formula & symmetry & system & measured & functional & remark & volume [Å³ per atom] \\
\hline
RbNa₂BN₂ & I4/mmm & - & - & MS1 & - & 16.0 \\
Rb3Sc2AlSb3H3 & R3 & - & - & r²SCAN & - & 29.9 \\
HfGaAl₂ & Fmmm & - & - & HSE & - & 17.2 \\
Ta2CoP & Amm2 & - & - & r²SCAN & - & 14.2 \\
Ga₆P₃NSb₂ & Cm & - & - & HSE & - & 21.1 \\
ordered Sc₀.₅In₀.₂₅Ga₀.₂₅N & R3m & +0.8% strain applied along the [0001] axis & - & SCAN+rVV10 & - & 11.2 \\
ZrSn₃O₈ & Immm & - & - & DFT-LDA & - & 11.9 \\
NbCr2C2 & R-3m & -0.75% uniaxial strain along [1-100] & - & HISS & doubtful: this method may have relaxed the cell to another structure than the given one & 10.2 \\
Ca₃Zn₂Ga & P4/mmm & biaxially strained by +1% in the (100) plane & - & r²SCAN & - & 24.6 \\
Mn₂ZnGaGe₂ & Cmcm & - & - & r²SCAN & - & 15.0 \\
CsInBr2 & R-3m & +1.5% biaxial strain in the (0001) plane & - & LAK & - & 44.0 \\
HfSe₂ & R3̄m & - & - & optB88-vdW & - & 26.1 \\
ZrTaRu₂ & P4/mmm & - & - & r2SCAN+SOC & - & 16.5 \\
Ca2Ge2TeSe3 & Pm & - & - & GGA-PBEsol & - & 25.0 \\
Cs2SeI4 & I4/mmm & -1.2% biaxial strain in the (001) plane & - & CHGNet 0.3.0+D3(BJ) (machine-learned potential) & - & 48.9 \\
BaMgPd2Zn2 & P-3m1 & -0.5% biaxial strain in the (11-20) plane & - & r2SCAN+SOC & - & 21.4 \\
V & Im3̄m & - & volume = 13.85 Å³/atom (300 K, diffraction) & vdW-DF3-opt2 & - & 13.1 \\
MnCoZn₄ & P4/mmm & - & - & GGA-PBEsol & - & 12.6 \\
FeRuRhGe & F-43m & - & - & DFT-LDA & - & 12.8 \\
NiSnGe & F4̄3m & - & - & GGA-PBEsol & - & 17.6 \\
Ru₃As₂ & P3̄m1 & - & - & HSE & - & 14.9 \\
B2 PdCu & Pm3̄m & - & volume = 13.34 Å³/atom (diffraction) & WC & - & 13.1 \\
ZrMoW₂N₂ & Amm2 & - & - & r2SCAN+SOC & - & 13.2 \\
TiGeO₄ & Cmmm & under 15 GPa & - & DFT-LDA & - & 9.2 \\
AgCuBr₆ & P312 & - & - & AM05+U & doubtful: it relaxed to a cell whose proportions differ from the given one's by over 8% & 24.4 \\
S & C222₁ & biaxially strained by -1.5% in the (001) plane & unstrained S (Fddd): volume = 25.76 Å³/atom (298 K, diffraction) & r2SCAN+D3(BJ) & - & 24.2 \\
Sc₂TiZnN & P4/mmm & - & - & r2SCAN+D3(BJ) & - & 15.4 \\
ordered Mg₀.₂Zn₀.₈S₀.₂Se₀.₈ & I4̄m2 & +2% strain applied along the [001] axis & - & SevenNet-l3i5 (machine-learned potential) & - & 23.7 \\
Pb₂BiNbO₆ & C2/m & - & - & GGA-PBEsol & - & 14.8 \\
Ca3GaAsO3 & P63/mmc & - & - & GGA-PBEsol & - & 19.8 \\
BaGeF₆ & R3̄m & - & volume = 13.63 Å³/atom (diffraction) & SevenNet-l3i5 (machine-learned potential) & - & 14.6 \\
MgZrPdCu & F4̄3m & - & - & r²SCAN & - & 16.8 \\